DFT results

[DD-r2SCANH with spin-orbit coupling] K2GeF6 (space group P63mc): theoretical band gap E_g = 13.24 eV
[DFT-PBE] K2PdBi2 (space group Cmcm, No. 63): theoretical band gap E_g = 0.21 eV
[DFT-r2SCAN] NaAgO2 (space group C2/m, No. 12): mean atomic volume = 13.0 Å3/atom
[HSEsol] Rb2TeBr2Cl4 (space group I4/m, No. 87): mean atomic volume = 31.6 Å3/atom
[DFT-r2SCAN] Lu4Co3 (space group I-43d, No. 220): total magnetic moment per atom = 0.00 μ_B/atom
[r2SCAN+rVV10] Ba2CuO2Cl (space group P63mc): total magnetic moment per atom = 0.00 μ_B/atom
[PBEsol+DMFT at 600 K] BaMnN2 (space group Cmce): magnetic-ion share of the DMFT DOS at the gap edge where that share is smaller (0 if gapless or if a wide band sets the gap) = 0.0 %
[DFT-HSE06] ordered Bi2Se1.5S1.5 (space group Pmn21, No. 31): theoretical smallest direct gap = 1.71 eV
[r2SCAN+rVV10] Tc3S2Br5 (space group R3, No. 146): mean atomic volume = 28.8 Å3/atom
[DFT-PBE] V3Fe3BeB2 (space group P-62m): mean atomic volume = 9.7 Å3/atom
[DFT-r2SCAN] ZnRh2Se4 (space group Fd-3m, No. 227): mean atomic volume = 20.4 Å3/atom
[r2SCAN+U] Ac2Ti3O9 (space group P4/mmm, No. 123): theoretical smallest direct gap = 2.68 eV
[DFT-PBE] BiOF (bismuth oxyfluoride) (space group R-3m, No. 166): mean atomic volume = 16.5 Å3/atom; vs experiment: BiOF (P4/nmm): volume 14.57 Å³/atom (diffraction)
[DFT-HSE06] O3-type sodium chromite: theoretical smallest direct gap = 4.94 eV
[r2SCAN+rVV10] KYSe2 (space group R-3m, No. 166): formation enthalpy = -2.06 eV per atom
[a fit to the RPA's screening (on r2SCAN's bands)] RbTlSbF5 (space group Cm, No. 8): screening parameter = 1.31 Å⁻¹